Calculated properties

formula, space group, case, experiment, method, computed minimum vertical band gap [eV]
TiSiO4, Cmmm, -, -, LAK, 1.702
tetragonal Ga2S2Te, "I41md, no. 109", "(100) surface, 7.2-Å-thick slab", -, PBE+D3(BJ), 2.061
tetragonal YScN2, "P4/mmm, no. 123", -, -, r2SCAN+rVV10, 0.426
CsInTe3, P21/c, "(010) surface, 19.9 Å film", -, GGA-PBEsol, 1.084
rock-salt PbTe, "Fm-3m, no. 225", "(001) surface, 16.4-Å-thick slab", "bulk PbTe (rocksalt, Fm-3m): smallest direct gap 0.32 eV (300 K, direct)", HSE, 1.288
orthorhombic GeSe, -, -, "smallest direct gap 1.15 eV (single crystal, room-temperature absorption)", LDA, 0.812
monoclinic SiGe, "C2/m, no. 12", "(001) surface, H-terminated 20.1 Å slab", -, HSE06@PBE, 1.653
trigonal InGaAlAs3, "P3m1, no. 156", "(11-20) surface, 4.2-Å-thick slab", -, HSE06@PBE, 2.455